Computed values

formula; space group; system; experimental value; functional; volume [A^3/atom]
1T-HfSe2; P-3m1; uniaxially strained by -0.5% along [11-20]; -; PET-OMat-S+D3(BJ) (machine-learned potential); 24.2
Rh5B4; P63/mmc; -; volume = 10.72 Å³/atom (diffraction); r2SCAN; 10.8
WS2; P63/mmc; -; volume = 17.68 Å³/atom (diffraction); rev-vdW-DF2; 17.9
Ge11Sn; P3m1; -; -; MACE-MPA-0 (machine-learned potential); 24.3
Ga2TeSe; P-6m2; at 4 GPa; -; PBE+D3(BJ); 24.7
HgMg3S3Se; P3m1; -; -; PET-OMat-S (machine-learned potential); 24.9
BaSrTa2O6; Amm2; +0.8% uniaxial strain along [100]; -; PET-MAD-S 1.6 (machine-learned potential); 13.4
ordered Ta0.25Nb0.75N; Imm2; (001)-plane biaxial strain: -2.4%; -; PBEsol; 10.1